Hf3Si4Ge7 (Cm); GGA-PBEsol; density 7.396 g/cm³; ⟨dNN⟩ 2.508 Å; unit-cell edge length a 12.37 Å; unit cell dimension b 3.737 Å; c-axis length 11.26 Å; β (conventional cell) 94.12 deg
ZrTeSe5 (Amm2); GGA-PBE; near-Fermi-level density of states (DOS, window half-width ≈ 0.2 eV) 0.478 states/eV per atom
ThRu2 (Fd-3m), (001) biaxial strain, ε = +1%; r²SCAN; ΔE vs. the undeformed cell 0.086 meV/atom; average in-plane stress (tensile positive) 0.206 GPa
Al6PAs5 (Pm), (001) biaxial strain, ε∥ = -4.5%, ε⊥ = 0; PET-OMat-S (machine-learned potential); ΔE vs. the undeformed cell 55.39 meV/atom; average in-plane stress (tensile positive) -9.408 GPa
NbRuO4 (Cmmm); LDA; volume 11 Å3/atom
SnOS (P213); MACE-MPA-0 (machine-learned potential); volume 16 Å3/atom
NiCuAl2 (P3m1); SevenNet-0 (machine-learned potential); bulk elastic modulus 140 GPa
rhombohedral LaCuO3; r²SCAN; volume 11 Å3/atom; vs experiment: volume 11.54 Å³/atom (diffraction)
PbZrO3 (Pm-3m), on the lattice of PbTiO3; r²SCAN; CBM effective mass 0.26 m_e
LaAl3O6 (R3); GGA-PBE; lowest zone-centre optic mode frequency (negative when imaginary) 142.1 cm-1
3R-MoS2 (R3m), -1% uniaxial strain along [0001]; GFN1-xTB (tight binding) (remark: doubtful: it relaxed to a cell whose proportions differ from the given one's by over 8%); ΔE vs. the undeformed cell 0.430 meV/atom; applied uniaxial stress (σ > 0 for tension) -0.797 GPa
SnGeS2 (P4mm); HSE06@PBE; computed band gap 0.6 eV
GdAgPb (P63/mmc); GGA-PBE; maximum local spin moment 6.850 μ_B
ordered InSb0.5As0.5 (P-4m2), uniaxial [001] strain of -1.5%; MACE-MPA-0 (machine-learned potential) (remark: without LO-TO splitting); ω_max(Γ) 202 cm-1
ordered In0.5Ga0.5P (P3m1); GGA-PBEsol; computed direct gap Eg,dir 0.692 eV; vs experiment: In0.5Ga0.5P (alloy, F-43m): band gap 1.9 eV (298 K, direct, random alloy (disordered Ga/In))
ordered Hf0.5Zr0.5O2 (P-4m2), (110) biaxial strain, ε∥ = +1%, ε⊥ = 0; GW (G0W0@PBE); computed direct gap Eg,dir 5.850 eV